{"formula": "TaNbAl6", "sg": "P4/nmm", "case": "2 + 2 superlattice", "xc": "PET-OMAD-S (machine-learned potential)", "bulk modulus [GPa]": 119}
{"formula": "Y2RuZnC", "sg": "P4/mmm, #123", "xc": "r2SCAN", "lattice constant a [Å]": 4.952, "lattice constant c [Å]": 3.870, "density [g/cm³]": 6.234, "mean distance to the nearest neighbour [Å]": 2.393, "mean distance from C to its 2 nearest neighbours [Å]": 1.935}
{"formula": "BaLiAs", "sg": "Cmcm, #63", "xc": "PET-MAD-S 1.6 (machine-learned potential)", "shear modulus (Hill average) [GPa]": 18.20, "Young's modulus (Hill average) [GPa]": 45.23, "highest zone-centre vibration of the computed cell [cm⁻¹]": 609.0, "Poisson's ratio (Hill average)": 0.243, "longitudinal speed of sound in a polycrystal [km/s]": 3.720, "transverse speed of sound in a polycrystal [km/s]": 2.168}
{"formula": "BaCu3Si", "sg": "P4/nmm, #129", "xc": "r2SCAN", "calculated band gap [eV]": 0.00}
{"formula": "SrCaTi2O6", "sg": "P4/mmm, #123", "case": "(1+1) SL", "xc": "vdW-DF-cx", "onset of strong absorption (10 per μm) [eV]": 2.626, "reflectance at 589 nm [%]": 23.47, "refractive index at 589 nm": 2.879, "extinction coefficient at 589 nm": 0.006, "refractive index at 193 nm": 2.111, "extinction coefficient at 193 nm": 0.961}
{"formula": "SrY2Se2S2", "sg": "P2", "case": "2 + 2 superlattice", "xc": "vdW-DF3-opt2", "mean electron effective mass [m_e]": 0.45}
{"formula": "Hf4Fe3Ir", "sg": "P4/mmm", "xc": "r2SCAN", "volume [Å³/atom]": 16.0}
{"formula": "HfZrGa2Sn4", "sg": "Cmme, #67", "case": "(2+2) SL", "xc": "PET-OMAD-S (machine-learned potential)", "bulk modulus [GPa]": 91}
{"formula": "TaNbZn4Tl2", "sg": "P4/mmm, #123", "case": "(2+2) SL", "xc": "r2SCAN", "remark": "doubtful: the k-mesh, or the interpolation on it, may be too coarse", "reflectance at 589 nm [%]": 47.98, "refractive index at 589 nm": 4.070, "extinction coefficient at 589 nm": 2.364}
{"formula": "gallium phosphide", "sg": "P42/mnm, #136", "xc": "mBJ", "hole mass (harmonic mean over directions) [m_e]": 0.399, "experimental value": "GaP (F-43m): hole mass 0.5 m_e (mean value)"}
{"formula": "titanium disulfide", "sg": "P63/mmc, #194", "xc": "rev-vdW-DF2", "volume [Å³/atom]": 19.1, "experimental value": "TiS2 (C2/m): volume 39.12 Å³/atom (diffraction)"}
{"formula": "Cd3MgSe2S2", "sg": "R3m, #160", "case": "(4+4) SL", "xc": "HSE06", "formation energy [eV/atom]": -0.92}
{"formula": "Co2Cu2NiAg", "sg": "Cm, #8", "case": "(2+2) SL", "xc": "PBEsol", "density of states within about 0.4 eV of the Fermi level [states/eV per atom]": 0.886, "spin polarisation near the Fermi level [%]": -58.56, "largest spin moment on one atom [μB]": 1.672}
{"formula": "Po2Bi2S", "case": "2D form", "xc": "r2SCAN+D4", "electron affinity [eV]": 4.21}
{"formula": "Sr2GaNbO6", "sg": "Fm-3m, #225", "xc": "PBEsol", "hole mass (harmonic mean over directions) [m_e]": 1.180}
{"formula": "gamma-molybdenum monocarbide", "xc": "MS-PBEl", "density of states within about 0.4 eV of the Fermi level [states/eV per atom]": 0.221}
{"formula": "MnAlB", "sg": "C2/m, #12", "xc": "r2SCAN+rVV10", "volume [Å³/atom]": 10.2}
{"formula": "LaBr2I", "sg": "P21/m, #11", "xc": "MACE-MPA-0 (machine-learned potential)", "shear modulus (Hill average) [GPa]": 11.49, "Young's modulus (Hill average) [GPa]": 29.02, "Poisson's ratio (Hill average)": 0.263, "longitudinal speed of sound in a polycrystal [km/s]": 2.661, "transverse speed of sound in a polycrystal [km/s]": 1.509, "elastic Debye temperature [K]": 152.7}
{"formula": "vanadium ditelluride", "sg": "P-3m1, #164", "xc": "SCAN+rVV10", "formation energy [eV/atom]": -0.38}
{"formula": "PdAuSn8", "sg": "C222, #21", "case": "(1+1) SL", "xc": "r2SCAN", "volume [Å³/atom]": 24.8}
{"formula": "D019 MoIr3", "xc": "PBEsol", "density of states within about 0.4 eV of the Fermi level [states/eV per atom]": 0.627}
{"formula": "Li2LaYCu4P4", "sg": "P-3m1, #164", "case": "(1+1) SL", "xc": "HSE06", "remark": "doubtful: it includes the strain energy of another functional's geometry", "formation energy [eV/atom]": -0.93}
{"formula": "In2H2SeS", "sg": "P1, #1", "case": "(1+1) SL", "xc": "HSE06+D3", "mean distance from S to its 3 nearest neighbours [Å]": 2.537}
{"formula": "yttrium diselenide", "sg": "Immm, #71", "xc": "PBEsol", "remark": "doubtful", "reflectance at 589 nm [%]": 23.53, "refractive index at 589 nm": 2.733, "extinction coefficient at 589 nm": 0.602}